| crystal | symmetry | system | functional | remark | result | measured |
|---|---|---|---|---|---|---|
| Mn2Ir2Ni5 | C2/m, no. 12 | - | LAK | - | net magnetic moment μ 1.45 μB per atom | - |
| TaCu | P4/nmm | (100) surface, 11.1 Å film | r2SCAN | - | average nearest-neighbor distance 2.577 Å; slab thickness between the outermost nuclei 9.715 Å; shortest interatomic distance d_min 2.464 Å | - |
| Ag7HgAl4 | C2/m, no. 12 | well-separated dopants | rev-vdW-DF2 | doubtful: it includes the strain energy of another functional's geometry | pair association energy (negative favors association) 0.041 eV | - |
| K2MgH4 | I4/mmm, no. 139 | (001) facet, thickness t = 13.4 Å | HSE06 | - | theoretical direct gap Eg,dir 3.516 eV | - |
| Mn3Ge2 | R-3m | - | PET-OMat-S (machine-learned potential) | - | lowest zone-center optical phonon frequency (negative if imaginary) 105.7 cm⁻¹ | - |
| CaCuIn2 | Cmcm, no. 63 | (010) facet, thickness t = 10.6 Å | LDA | - | surface energy γ 0.89 J/m2 | - |
| MgMnBi2S4Cl2 | C2/m | (010) surface, 7.7 Å film | HSE06 | not the ground state | largest atomic spin magnetic moment 4.530 Bohr magnetons | - |
| HfZrSiGeO8 | I-4m2, no. 119 | - | HSE06 | - | density 6.168 g/cm³; average nearest-neighbor distance 1.753 Å; lattice parameter along the a axis 6.634 Å; c-axis lattice parameter 6.097 Å; average nearest-neighbor distance around Hf (CN = 8) 2.186 Å; average nearest-neighbor distance around Zr (CN = 8) 2.206 Å | - |
| Sr2Pt3GaSi4 | C222, no. 21 | aluminum at the silicon position (Al_{Si}) (site 1 of 3), 1-in-12 replacement | LAK | doubtful: it includes the strain energy of another functional's geometry | ΔE_sub -0.54 eV | - |
| Cu4Al | I4/m, no. 87 | (101) facet, thickness t = 9.2 Å | N12 | - | theoretical band gap Eg 0.00 eV | - |
| Ca2MgCu4 | I4/mcm, no. 140 | scandium at the magnesium position (Sc_{Mg}), 1-in-4 replacement | HSE06 | - | ΔE_sub 0.04 eV | - |
| Zr2Ni2Sn | P42/mnm, no. 136 | - | r2SCAN | - | near-Fermi-level density of states (DOS, window half-width ≈ 0.4 eV) 0.510 states/eV per atom | - |
| HfTa2Mn3 | - | (110)-oriented film, t ≈ 9 Å, outermost Mn atoms replaced with Re | PBEsol+DMFT | - | largest paramagnetic-state d-shell local moment at long times 0.306 Bohr magnetons; max. d-shell μ_inst 1.843 Bohr magnetons; quasiparticle mass renormalization 1.145 | - |
| CaSe2O5 | C2/c, no. 15 | neutral oxygen vacancy defect (Vac_{O}) (site 3 of 3), supercell size: 32 atoms | r²SCAN0 | - | theoretical largest energy gap near the Fermi level 4.237 eV; theoretical energy gap between occupied and unoccupied states 4.237 eV | - |
| CaRhGa3 | I4mm, no. 107 | neutral gallium-on-rhodium antisite (Ga_{Rh}), supercell size: 25 atoms | LDA | - | near-Fermi-level density of states (DOS, window half-width ≈ 0.4 eV) 0.445 states/eV per atom | - |
| Li6UO6 | R-3m, no. 166 | fluorine at the oxygen position (F_{O}), 1-in-24 replacement | DD-r²SCANH | - | theoretical energy gap between occupied and unoccupied states 4.272 eV; total magnetic moment per cell 1 Bohr magnetons; largest atomic spin magnetic moment 1.105 Bohr magnetons | - |
| Cs2ThH2S4 | P-1, no. 2 | (110) facet, thickness t = 6.5 Å | r²SCAN+SOC | - | ionisation energy 4.80 eV | - |
| GaSF | Pnnm, no. 58 | two-dimensional structure, layer count 3 | LDA | - | EA 5.41 eV | - |
| Ga7PAs2Sb4 | Imm2, no. 44 | neutral antimony vacancy defect (Vac_{Sb}) (site 4 of 4), 28-atom cell, chemical potentials of the pure elements | PBEsol | - | formation energy E_f 2.34 eV | - |
| Al2B3P4As | R3m, no. 160 | (11-20) facet, thickness t = 3.5 Å | PBEsol | - | surface energy γ 0.70 J/m2 | - |
| Y2CoAl | P4/mmm, no. 123 | (110) facet, thickness t = 4.8 Å | PBEsol | - | theoretical band gap Eg 0.00 eV | - |
| Pt9Zn2Sn | P4/mmm, no. 123 | palladium at the platinum position (Pd_{Pt}) (site 2 of 4), 1-in-18 replacement | r2SCAN | - | lattice parameter along the a axis 3.944 Å; c-axis lattice parameter 11.79 Å; average nearest-neighbor distance at the 12-coordinate dopant site 2.756 Å; per-atom volume change ΔV/V0 -0.078 % | - |
| monoclinic ZrO2 | P21/c, no. 14 | tin at the zirconium position (Sn_{Zr}), 1-in-8 replacement | TASK | - | theoretical largest energy gap near the Fermi level 4.793 eV; theoretical energy gap between occupied and unoccupied states 4.793 eV | undoped ZrO2 (P21/c): band gap 5.5 eV |
| Sr3PdCu | P21/m, no. 11 | - | r²SCAN+rVV10 | - | enthalpy of formation -0.23 eV/atom | - |
| CaAg2GeS2Se2 | C2 | - | HSE06 | - | theoretical band gap Eg 1.24 eV | - |
| NbW3S5Te3 | P3m1, no. 156 | antimony at the tellurium position (Sb_{Te}) (site 1 of 3), 1-in-12 replacement | HSE06 | doubtful: it includes the strain energy of another functional's geometry | ΔE_sub 1.14 eV | - |
| NaNiO2 | Pmmn, no. 59 | (010) facet, thickness t = 11.3 Å | r2SCAN | - | average nearest-neighbor distance 1.987 Å; slab thickness between the outermost nuclei 9.308 Å; shortest interatomic distance d_min 1.850 Å | - |
| WRu5 | P-62m, no. 189 | (10-10) facet, thickness t = 4.1 Å | r²SCAN+rVV10 | - | surface energy γ 3.64 J/m2 | - |
| CaIrO3 | Cmcm, no. 63 | iron at the iridium position (Fe_{Ir}), 1-in-6 replacement | r2SCAN | - | ΔE_sub -1.90 eV | - |
| antiferrodistortive SrTiO3 | - | iridium at the titanium position (Ir_{Ti}), 1-in-8 replacement | r2SCAN | doubtful | ΔE_sub 8.01 eV | - |
| YScPd | Pnma, no. 62 | cobalt at the palladium position (Co_{Pd}), 1-in-8 replacement | WC | doubtful: it includes the strain energy of another functional's geometry | ΔE_sub 1.33 eV | - |
| PbCdBr2I2 | C2/m, no. 12 | neutral bromine-on-iodine antisite (Br_{I}), supercell size: 36 atoms | r²SCAN+D3(BJ) | - | theoretical largest energy gap near the Fermi level 2.927 eV; theoretical energy gap between occupied and unoccupied states 2.927 eV | - |